[GGA-PBE] LaPt2B [P6_222, No. 180], ε_biax = +4.5% in the (0001) plane, all other strains zero: mean distance to the nearest neighbour = 2.417 Å, shortest distance from La to its first shell of neighbours = 3.169 Å, longest distance from La to its first shell of neighbours = 3.409 Å
[LDA] ScZn2 [I4/mmm]: theoretical band gap = 0.00 eV
[HSE06@PBE] Ga5AlN6 [Cm, No. 8], ε_biax = +2.4% in the (010) plane, all other strains zero: theoretical smallest direct gap = 2.887 eV
[GGA-PBE] Au4PO4Br [C2/m, No. 12] (remark: doubtful: it includes the strain energy of another functional's geometry): formation energy = 0.26 eV/atom
[GGA-PBE] RuSi [F-43m, No. 216]: energy relative to the P213 structure = 921.4 meV/atom
[HSE] ordered In0.5Ga0.5As0.5Sb0.5 [Pm, No. 6] (remark: doubtful: it includes the strain energy of another functional's geometry): energy relative to the Pmm2 order = -0.566 meV/atom
[r2SCAN+D3(BJ)-ATM] Al2GeSiO7 [Cm, No. 8]: formation energy = -2.80 eV/atom
[LAK] fluorite-type CoSi2 [Fm-3m, No. 225]: volume = 12.7 Å³/atom [expt.: volume 12.87 Å³/atom (diffraction)]
[RPBE] SnSb7 [R-3, No. 148]: formation energy = 0.12 eV/atom
[PET-OMat-S (machine-learned potential)] Mn3Co4 [R-3m]: elastic constant C44 = 126.3 GPa
[GGA-PBEsol] TaW2N3 [Amm2, No. 38]: lattice constant a = 2.874 Å, lattice constant b = 2.873 Å, lattice constant c = 14.93 Å, density = 15.91 g/cm³, mean distance to the nearest neighbour = 2.190 Å, shortest distance from Ta to its first shell of neighbours = 2.200 Å
[GGA-PBE] ordered In0.5Ga0.5P [P3m1, No. 156], biaxially strained by +4.5% in the (0001) plane (remark: doubtful: the gap is so narrow that the bands may be inverted): hole mass (harmonic mean over directions) = 0.288 m_e
[Stillinger-Weber (force field)] zinc blende CdSe [F-43m, No. 216]: bulk modulus = 54 GPa [expt.: CdSe (P63mc): bulk modulus 54 GPa (polycrystal, 298 K)]
[GGA-PBE] Mn4PtNi5 [P4/mmm, No. 123]: density = 9.400 g/cm³, mean distance to the nearest neighbour = 2.503 Å, lattice constant a = 2.969 Å, lattice constant c = 14.19 Å, mean distance from the Pt site to its 12 nearest neighbours = 2.720 Å
[PET-OMat-S (machine-learned potential)] VW2CN2 [P3m1, No. 156]: lowest optical phonon at the zone centre (negative if imaginary) = 104.8 cm⁻¹
[GGA-PBEsol] BaVS3 [P63/mmc], +3% shear strain between [0001] and [1-100]: mean distance to the nearest neighbour = 2.546 Å, shortest distance from S to its first shell of neighbours = 2.355 Å, longest distance from S to its first shell of neighbours = 2.359 Å